Simulation summary

With optB86b-vdW, we obtain for Pb2VO4 (I4/mmm) a magnetic moment per atom of 0.14 μ_B/atom.

Calculations on SrCo3Ga2 (P6/mmm) with vdW-DF yield a magnetic moment per atom of 0.33 μ_B/atom.

With r²SCAN, we obtain for ordered YTiSn0.75Ge0.25 (I4mm) a magnetic moment per atom of 0.19 μ_B/atom.

Calculations on Ni5Pb (R32) with AM05 yield a magnetic moment per atom of 0.07 μ_B/atom.

With r²SCAN, we obtain for FeRh2Sb (I4/mmm) a magnetic moment per atom of 0.90 μ_B/atom. In the lab, FeRh2Sb (phase not stated) shows a saturation moment per atom of 0.7 μB (77 K, in 7 kOe).

Calculations on ZrVSe3Te (P3m1) with SCAN yield a magnetic moment per atom of 0.19 μ_B/atom.

With HSE12s, we obtain for Gd3GaO (Pm-3m) (remark: not the ground state) a magnetic moment per atom of 4.51 μ_B/atom.

Calculations on FePbF6 (R-3) (cell parameters taken from FeSnF6) with HSE06 yield a magnetic moment per atom of 0.50 μ_B/atom.

Calculations on CsNdS2 (R-3m) with r²SCAN+SOC yield a magnetic moment per atom of 0.75 μ_B/atom.

With PBEsol+U, we obtain for VSnO4 (Cmmm) a magnetic moment per atom of 0.17 μ_B/atom.

With HSE06, we obtain for ScPt2Ni (P4/mmm) a magnetic moment per atom of 0.20 μ_B/atom.

Calculations on FePd2Cu (P4/mmm) (under uniaxial strain of +1.5% in the [001] direction, other dimensions fixed) with HISS (remark: doubtful: it relaxed to a cell whose proportions differ from the given one's by over 8%) yield a magnetic moment per atom of 0.95 μ_B/atom.

Calculations on Rh2FeGa (P4/mmm) with r²SCAN+rVV10 yield a magnetic moment per atom of 1.08 μ_B/atom.

Calculations on Cs2NiBr5 (I4mm) with PBEsol+SOC yield a magnetic moment per atom of 0.12 μ_B/atom.

With revTPSS, we obtain for HfVBr6 (P-31m) a magnetic moment per atom of 0.00 μ_B/atom.

With r²SCAN+D3(BJ)+SOC, we obtain for CaMgVI6 (P312) (+2% biaxial strain parallel to (0001)) a magnetic moment per atom of 0.33 μ_B/atom.

Calculations on Mn2CoGa (F-43m) (ε_biax = +3.6% in the (001) plane, all other strains zero) with r²SCAN yield a magnetic moment per atom of 2.03 μ_B/atom. In the lab, unstrained Mn2CoGa (F-43m) shows a saturation moment per atom of 0.5125 μB (polycrystal, 5 K, SQUID VSM magnetisation).

Calculations on VAg4 (C2/m) with LDA yield a magnetic moment per atom of 0.00 μ_B/atom.

Calculations on VPbO2 (R-3m) (under uniaxial strain of +2% in the [11-20] direction, other dimensions fixed) with PBEsol yield a magnetic moment per atom of 0.45 μ_B/atom.

With HSE06, we obtain for NiSnO3 (nickel stannate) (R-3) (uniaxial strain ε = -1.5% along [11-20]) a magnetic moment per atom of 0.40 μ_B/atom.

Calculations on Ni3Ga (Pm-3m) with PBEsol yield a magnetic moment per atom of 0.19 μ_B/atom. Experimentally, Ni3Ga (Pm-3m) has a saturation moment per atom of 0.029 μB (doped with 0.1 at.% Fe; printed per Fe atom, magnetization).

Calculations on ZrTiPbO2 (Cmcm) with TM yield a magnetic moment per atom of 0.17 μ_B/atom.

With PBEsol, we obtain for MnFeIn2 (P4/mmm) a magnetic moment per atom of 1.35 μ_B/atom.

Calculations on D019 WCo3 (P63/mmc) (+1.5% biaxial strain parallel to (10-10)) with r²SCAN+rVV10 yield a magnetic moment per atom of 0.47 μ_B/atom.